DFT results

| crystal | symmetry | case | method | electron affinity [eV] | observed |
|---|---|---|---|---|---|
| monoclinic ZrO₂(001) surface | P2₁/c | 5.2 Å film | PBE | 3.0 | ZrO2 (phase not stated): electron affinity 2.4 eV |
| AlNbO4 | Cmmm | (010) surface, 9.9 Å film | optB86b-vdW | 5.8 | - |
| wurtzite CdTe | P63mc | (11-20) surface, 9.3 Å film | RPBE+D3 | 3.7 | CdTe (F-43m): electron affinity 4.28 eV |
| beta-GaS | P63/mmc | sheet, 2 layers | HSE06@PBE | 3.7 | - |
| 3R-MoS₂ | R3m | freestanding sheet, 1 layer | HSE06@PBE | 3.8 | MoS2 (P63/mmc): electron affinity 4 eV |
| Sn₂SSe | - | freestanding sheet | HSE06@PBE | 3.0 | - |
| CuPt-ordered In2AsSb | R3m | (11-20) surface, 4.4 Å film | LDA | 3.9 | - |
| trigonal AlGa₂P₂As(112̄0) surface | P3m1 | 9.8 Å film | RPBE | 4.2 | - |